Simulation summary

Cs2SrCdBi2 (P-4m2, tetragonal)
functional: DFT-HSE06
volume: 44 Å3/atom

Sc3S2 (R-3m, rhombohedral)
functional: DFT (LDA)
remark: without LO-TO splitting
highest phonon wavenumber at q = 0 (without LO–TO splitting): 362 cm^-1

CdGa4P4Se (R3m, rhombohedral), under +5.4% shear between [1-100] and [11-20]
functional: DFT-r2SCAN
strain energy: 9.897 meV per atom
τ: 2.711 GPa

Li2BaI4 (C2/m)
functional: DFT-PBEsol
remark: doubtful: two programs disagree under PBEsol
volume: 40 Å3/atom

Ta2Al3Co3 (C222, orthorhombic)
functional: DFT (LDA)
net magnetic moment μ: 0.0 μB per atom

CsScSeTe (R3m)
functional: DFT-PBEsol
elastic-constant Debye temperature T_D: 216.9 K

TiAg2In4 (P4/mmm)
functional: DFT (LDA)
formation enthalpy: -0.1 eV atom⁻¹

TiMoVCrC2 (P4mm)
functional: DFT-HSE06
volume: 11 Å3/atom

NiAs-type PtSn (P6_3/mmc, hexagonal), ε_biax = +0.75% in the (0001) plane
functional: DFT-HSE06
N(E) within ~0.2 eV of E_F: 0.304 states/eV per atom
average electron speed at the Fermi level: 12.57 10⁵ m/s
strain energy: 1.823 meV per atom
avg. in-plane stress (+ = tension): 2.091 GPa

SrScIr4 (F-43m, cubic), keeping the SrYIr4 lattice
functional: PET-OMat-S (machine-learned potential)
lowest zone-center optical phonon frequency (negative if imaginary): 39.32 cm^-1

Mg2GeO4 (Imma, orthorhombic), keeping the Mg2SiO4 lattice
functional: DFT-HSE06
remark: without LO-TO splitting
highest phonon wavenumber at q = 0 (without LO–TO splitting): 867 cm^-1
lab value: unstrained Mg2GeO4 (Fd-3m): highest zone-centre phonon 777 cm⁻¹ (powder, Raman)

RbCu3O2 (P-3m1)
functional: MACE-MPA-0 (machine-learned potential)
Voigt–Reuss–Hill shear modulus: 8.33 GPa
polycrystalline Young's modulus (Hill): 22.70 GPa
stiffness matrix element C11: 55.97 GPa
stiffness matrix element C12: 25.45 GPa
stiffness matrix element C13: 12.64 GPa
stiffness matrix element C33: 40.09 GPa

MgHgTe2 (P-4m2, tetragonal), ε_biax = -1% in the (001) plane
functional: PET-OMat-S+D3(BJ) (machine-learned potential)
lowest zone-center optical phonon frequency (negative if imaginary): 22.07 cm^-1

Hg2Ga2O5 (R3m, rhombohedral)
functional: MACE-MPA-0+D3(BJ) (machine-learned potential)
bulk elastic modulus: 130 GPa

GeSi4C5 (R3m, rhombohedral)
functional: DFT-PBEsol
stiffness matrix element C13: 59.96 GPa
stiffness matrix element C33: 523.1 GPa
stiffness matrix element C44: 157.1 GPa
isotropic Poisson ratio (VRH): 0.174
Vickers hardness H_V from an empirical formula: 26.93 GPa
longitudinal sound velocity v_l (polycrystalline): 10.88 km/s

AgAlS2 (P3m1)
functional: DFT-PBEsol
static dielectric constant κ: 20

InAl4P4Sb (R3m, rhombohedral)
functional: DFT-PBEsol
lowest zone-center optical phonon frequency (negative if imaginary): 38.99 cm^-1

Cu2ZnSiS4 (Pmn21), at 2.5 GPa
functional: DSH
theoretical smallest direct gap: 3.366 eV
lab value: Cu2ZnSiS4 (wurtz-stannite, Pmn21) at ambient pressure: smallest direct gap 3.48 eV (single crystal, E parallel to c, extrapolated to 0 K, piezoreflectance)

LiCdSBr (P3m1, trigonal)
functional: DFT (LDA)
Voigt–Reuss–Hill shear modulus: 11.15 GPa
polycrystalline Young's modulus (Hill): 30.65 GPa
stiffness matrix element C11: 65.85 GPa
stiffness matrix element C12: 40.71 GPa
stiffness matrix element C13: 29.96 GPa

Zn2SeTe (P3m1, trigonal)
functional: Stillinger-Weber (force field)
stiffness matrix element C44: 22.78 GPa
isotropic Poisson ratio (VRH): 0.322
longitudinal sound velocity v_l (polycrystalline): 4.511 km/s
shear sound speed (polycrystalline): 2.314 km/s
elastic-constant Debye temperature T_D: 261.9 K

RuCuAl2 (P63mc)
functional: DFT-PBEsol
remark: without LO-TO splitting
highest phonon wavenumber at q = 0 (without LO–TO splitting): 376 cm^-1

WMoSiGe3 (Amm2, orthorhombic)
functional: optB86b-vdW
volume: 15 Å3/atom

Ga2TaAsO8 (Cmmm)
functional: DFT-r2SCAN
direction-averaged hole mass m_h (harmonic mean): 1.724 m_e

IrPS (Pmn2_1, orthorhombic)
functional: PET-OMat-S+D3(BJ) (machine-learned potential)
bulk elastic modulus: 195 GPa

Sc2SnTe4 (Cmmm, orthorhombic)
functional: PET-OMat-S (machine-learned potential)
volume: 30 Å3/atom

Hf2Sn3S10 (P-3m1, trigonal)
functional: rVV10
volume: 23 Å3/atom

Sc2AgC (R-3m)
functional: MACE-MPA-0 (machine-learned potential)
formation enthalpy: -0.4 eV atom⁻¹

MgHgTeSe (Cm, monoclinic)
functional: DFT-r2SCAN
volume: 31 Å3/atom

Ti2Rh2BiAs (P-4m2, tetragonal)
functional: DFT-PBEsol
remark: doubtful
electron band mass: 0.67 m_e

Zr6AlGa2N3 (C2/m, monoclinic)
functional: DFT-r2SCAN
theoretical energy gap: 0.0 eV

MgHf3N4 (Pm-3m, cubic), under +2.4% shear between [001] and [110]
functional: DFT-r2SCAN
nearest-neighbor distance averaged over all atoms: 2.243 Å
minimum first-shell coordination distance d_min of N: 2.243 Å
longest N bond length in the first coordination shell: 2.243 Å

Na2GeBr2Cl2 (Cmmm)
functional: HLE16
theoretical smallest direct gap: 3.791 eV